DFT results

With rSCAN, we obtain for cubic Ag2 Al1 Li1 (Fm-3m, No. 225) a calculated band gap of 0.00 eV.
Calculations on Fe4Co (Fmmm) (+2% biaxial strain in the (001) plane, other dimensions held) with DFT (PBEsol) yield a mean distance to the nearest neighbour of 2.437 Å, a shortest distance from Co to its first shell of neighbours of 2.427 Å and a longest distance from Co to its first shell of neighbours of 2.474 Å.
With PBE+D3(BJ), we obtain for hexagonal Br2 Mo1 N2 Nb1 (P-6m2, No. 187) (on the lattice of NbMoN2I2) a mean distance to the nearest neighbour of 2.244 Å and a mean distance from the Br site to its 3 nearest neighbours of 2.661 Å.
Calculations on orthorhombic La1 Mo1 P3 (Ama2, No. 40) (at 1 GPa) with DFT (PBEsol) yield a lattice constant a of 4.205 Å, a lattice constant b of 14.78 Å, a lattice constant c of 7.303 Å, a density of 4.796 g/cm³, a mean distance to the nearest neighbour of 2.444 Å and a shortest distance from P to its first shell of neighbours of 2.326 Å.
Calculations on monoclinic Mn3 Pb2 V3 (Pm, No. 6) with MACE-MPA-0 (machine-learned potential) yield a volume of 16.1 Å³/atom.
Calculations on Tb3Co5Si (Imma) with DFT (PBE) yield a lattice constant a of 7.246 Å, a lattice constant b of 11.32 Å and a lattice constant c of 7.163 Å.
With PBE+U, we obtain for monoclinic Co1 K1 O8 Sn3 (Cm, No. 8) a lattice constant a of 14.61 Å, a lattice constant b of 3.176 Å, a lattice constant c of 10.21 Å and a β of the conventional cell of 133.7 °.
With DFT (PBEsol), we obtain for hexagonal Mo1 P1 (P63/mmc, No. 194) a density of 7.467 g/cm³, a mean distance to the nearest neighbour of 2.440 Å, a lattice constant a of 3.193 Å, a lattice constant c of 6.394 Å and a mean distance from the P site to its 6 nearest neighbours of 2.440 Å. In the lab, Mo1 P1 (P-6m2) shows a density of 7.2 g/cm³ (X-ray).
Calculations on TaMoN2 (C2/m) (-2.4% uniaxial strain along [010]) with DFT (PBEsol) yield a density of states within about 0.4 eV of the Fermi level of 0.380 states/eV per atom.
With LDA (VWN), we obtain for hexagonal Ge1 Pt1 (P63mc, No. 186) a calculated band gap of 0.00 eV. Measurements on Ge1 Pt1 (phase not stated) find a band gap of 0 eV (a metal, no gap).
With PET-MAD-S 1.6 (machine-learned potential), we obtain for tetragonal ordered Ge2.5Si0.5N4 (I-4, No. 82) (+2.4% biaxial strain in the (001) plane) an energy relative to the unstrained cell of 11.47 meV/atom and a mean in-plane stress, positive in tension of 7.019 GPa.
With DFT (r2SCAN), we obtain for a free-standing 2D crystal of O1 Sn1 an ionization potential of 5.78 eV.
With DFT (PBEsol), we obtain for orthorhombic Cu1 Ru3 (Pmm2, No. 25) a lowest optical phonon at the zone centre (negative if imaginary) of 129.8 cm⁻¹.
With PET-OMAD-S (machine-learned potential), we obtain for orthorhombic Ga2 In1 Sb3 (Imm2, No. 44) a shear modulus (Hill average) of 22.60 GPa, a Young's modulus (Hill average) of 58.14 GPa, a Poisson's ratio (Hill average) of 0.286, a Vickers hardness (empirical estimate) of 3.412 GPa, a longitudinal speed of sound in a polycrystal of 3.661 km/s and a transverse speed of sound in a polycrystal of 2.003 km/s.
With DFT (PBEsol), we obtain for NbAs2 (C2/m) (started as C2/m) a lattice constant a of 9.335 Å, a lattice constant b of 3.361 Å, a lattice constant c of 7.769 Å, a density of 7.592 g/cm³, a mean distance to the nearest neighbour of 2.597 Å and a β of the conventional cell of 119.4 °. Measurements on it find a = 9.356, b = 3.383, c = 7.797 Å (powder X-ray diffraction, on the paper's own axes) and a density of 7.41 g/cm³ (monoclinic).
With DFT (PBEsol), we obtain for orthorhombic Ba1 O6 Pb1 Zr2 (Amm2, No. 38) (+4.5% biaxial strain in the (001) plane, other dimensions held) an electron effective mass of 0.88 m_e.